Computed values

When Al4NPAs2 (P-4m2) is calculated with PBEsol, the mean atomic volume is 18 Å³ per atom.
When Sn2PtS3Se3 (No. 156) (-1.6% biaxial strain in the (0001) plane) is calculated with rev-vdW-DF2, the mean atomic volume is 23 Å³ per atom.
In the lab, Se (P21/c) shows a volume of 29.25 Å³/atom (150 K, diffraction). When Se (No. 166) is calculated with LDA, the mean atomic volume is 24 Å³ per atom.
When Li3PSe4 (No. 31) (-2.4% biaxial strain in the (010) plane) is calculated with r2SCAN (remark: doubtful), the conduction-band effective mass is 0.87 m_e.
We ran MACE-MPA-0 (machine-learned potential) on NbTaW4CN5 (No. 6) and found that its ΔHf is -0.5 eV atom⁻¹.
We ran SCAN on Ca2AgHgAs2 (No. 187) and found that its calculated bandgap energy is 0.0 eV.
We ran PBEsol+DMFT on V2PdAuS4 (No. 149) (-0.5% uniaxial strain along [0001]) and found that its largest long-lived d-shell local moment in the paramagnetic state is 0.273 μ_B, its max. instantaneous d moment is 1.817 μ_B and its m*/m_band is 1.274.
We ran PBEsol on Cr2CdC (No. 160) and found that its minimum optical phonon frequency ω_min at the Γ point (imaginary modes negative) is 87.03 cm⁻¹.
In the lab, InBi (P4/nmm) shows a = 5 Å (tetragonal PbO (B10) type, X-ray diffraction). When InBi (No. 129) is calculated with PBEsol, the unit-cell edge length a is 4.884 Å, the cell length c is 4.910 Å, the ρ is 9.179 g/cm3, the ⟨dNN⟩ is 3.113 Å, the minimum first-shell coordination distance d_min of In is 3.113 Å and the longest In–X distance (X = first-shell neighbor) is 3.853 Å.
When CoCu3Al6 (No. 156) is calculated with AM05, the mean atomic volume is 14 Å³ per atom.
We ran rVV10 on PuAl3 (Pm-3m) (+3% biaxial strain in the (001) plane) and found that its mean atomic volume is 20 Å³ per atom.
When α-cristobalite GeO2 (No. 92) is calculated with vdW-DF-cx, the directionally averaged hole effective mass (harmonic mean) is 2.721 m_e.